DFT results

Formula; Symmetry; Case; observed; Method; Remark; Theoretical smallest direct gap [eV]
Ge5Si2C(11-20); P3m1; 3.8 Å thick; -; LDA; -; 0.644
In2NAs(11-20); R3m; 7.7 Å thick; -; PBEsol; -; 0.493
ZnGa2S4; R-3m; free-standing 2D crystal, 1-layer slab; -; HSEsol; -; 2.394
ε-FeSi; P213; -; smallest direct gap 0.08 eV (single crystal, 4.2 K, infrared reflectivity and THz spectroscopy); HSEsol; doubtful: the step to a band edge, which was taken from another method's bands, may not hold here; 1.382
ZrPtS2Se2; Pm; -; -; PBE0@PBE; -; 2.065
PbCdSeTe(11-20); R3m; 8.7 Å thick; -; HSE06@PBE; -; 2.385
Mg2SnSiN4; I-4; -; -; PBE; -; 2.325
rock-salt LiBr(0 0 1); Fm-3m; 13.5 Å thick; bulk LiBr (NaCl structure, Fm-3m): band gap 7.6 eV; HSE06@PBE; -; 6.099
beta-Si3N4(0001); P63/m; 7.3 Å thick; bulk Si3N4 (cubic spinel, Fd-3m): band gap 4.8 eV (powder, soft X-ray absorption and emission spectroscopy); r²SCAN+D4; -; 2.234
orthorhombic MgSiN2; -; -; MgSiN2 (Pna21): smallest direct gap 6.35 eV (film, optical transmittance); PBE0@PBE; -; 6.641
CuPt-ordered GaAlAs2(11-20); R3m; 6.0 Å thick; -; HSE06@PBE; -; 1.025
Sb2Te3; R-3m; free-standing 2D crystal, thickness of 3 layers; -; r²SCAN; -; 0.308